DFT results

SrCaNCl in R-3m, no. 166
functional: HSE06, on the structure from r2SCAN+rVV10, of the electrons alone, at long wavelengths
refractive index n (HSE06): 2.033
birefringence at the HSE06 level: 0.068

CsSm2CuSe4 in Cmcm
functional: DFT-PBE
volumetric mass density: 5.86 g/cc
E_compound − E_competing phases: -9 meV atom⁻¹

YUB₈ in Cmmm, no. 65
functional: DFT-PBE
magnetization M: 0.0 Bohr magnetons per atom

NaZnP in P4/nmm, no. 129
functional: DFT-HSE06
magnetization M: 0.0 Bohr magnetons per atom

cubic BaZrO3 in Pm-3m
functional: r2SCAN+rVV10
atomic volume: 15 Å3/atom
experimental value: volume 14.73 Å³/atom (diffraction)

U₂BC in P2₁/m, no. 11, no spin
functional: DFT-r2SCAN
volumetric mass density: 14.85 g/cc
crystal binding energy relative to isolated atoms: 6.35 eV/atom
N(E_F): 1.651 per eV per atom

Fe3O4 in Imma
functional: r2SCAN+U
ΔH_f: -1.6 eV/atom
experimental value: Fe3O4 (magnetite, Fd-3m): formation enthalpy -1117.1 kJ/mol (298 K)

LuMoO₄(IO₃) in P3, no. 143
functional: r2SCAN+D4
atomic volume: 15 Å3/atom

UFe₄Al₈ in I4/mmm, no. 139
functional: DFT-PBE
ΔH_f: -0.3 eV/atom

BaSb3 in C2/m
functional: DFT-r2SCAN
magnetization M: 0.0 Bohr magnetons per atom

Ca₂ScSi₂ in P4/mbm, no. 127
functional: DFT-r2SCAN
magnetization M: 0.0 Bohr magnetons per atom

NaLiGeO₃ in C2, no. 5
functional: DFT-r2SCAN
magnetization M: 0.0 Bohr magnetons per atom

NaLaS₂ in I4₁/amd, no. 141
functional: DFT-r2SCAN
ΔH_f: -2.1 eV/atom

Y₃Co₈Sn₄ in P6₃mc, no. 186
functional: DFT-r2SCAN
remark: the magnetic order is undecided
maximum local moment m_max: 1.98 μB
saturation magnetic polarisation J_s: 0.00 T
unsigned degree of spin polarisation at E_F: 0.0 %
experimental value: saturation moment per atom 0.1693 μB (polycrystal, 2 K, isothermal magnetisation)

LaPt2Sn2 in P4/nmm
functional: DFT-r2SCAN
volumetric mass density: 11.19 g/cc
crystal binding energy relative to isolated atoms: 5.34 eV/atom
N(E_F): 0.53 per eV per atom

GdFeF₆ in R-3, no. 148
functional: r2SCAN+U
remark: the magnetic order is undecided
maximum local moment m_max: 6.83 μB
saturation magnetic polarisation J_s: 0.18 T
lowest energy among non-FM spin configurations, referenced to FM: -3 meV per magnetic atom

TaCo₂ in I4/mmm, no. 139
functional: DFT-r2SCAN
ΔH_f: -0.1 eV/atom

TiCuSn in P6₃/mmc, no. 194
functional: DFT-r2SCAN
volumetric mass density: 7.63 g/cc
E_compound − E_competing phases: 21 meV atom⁻¹
crystal binding energy relative to isolated atoms: 4.17 eV/atom
N(E_F): 0.37 per eV per atom

VO₂ in Pca2₁, no. 29
functional: a test of r2SCAN+U's magnetic order (no splitting calculated)
average altermagnetic spin splitting (HSE06): 0.000 eV

ZnBr₂ in P6₃mc, no. 186
functional: DFT-HSE06
computed E_g^dir: 4.61 eV

BaCdAl in Pnma, no. 62
functional: r2SCAN+rVV10
volumetric mass density: 5.31 g/cc
E_compound − E_competing phases: 54 meV atom⁻¹
crystal binding energy relative to isolated atoms: 2.72 eV/atom
N(E_F): 0.77 per eV per atom

CsMn₂PO in Cmcm, no. 63
functional: r2SCAN+rVV10
volumetric mass density: 4.40 g/cc
E_compound − E_competing phases: 86 meV atom⁻¹
crystal binding energy relative to isolated atoms: 3.98 eV/atom

K2Ni3O4 in R-3m
functional: r2SCAN+rVV10
magnetization M: 0.0 Bohr magnetons per atom

Mn₂N in P4₂/mnm, no. 136
functional: DFT-r2SCAN
degree of spin polarisation of a current flowing in the best direction: 0.0 %
maximum altermagnetic splitting ΔE_max: 0.00 eV
mean altermagnetic band splitting: 0.000 eV
energy by which the lowest altermagnetic ordering is favored over its best non-AM competitor: -57.5 meV per magnetic atom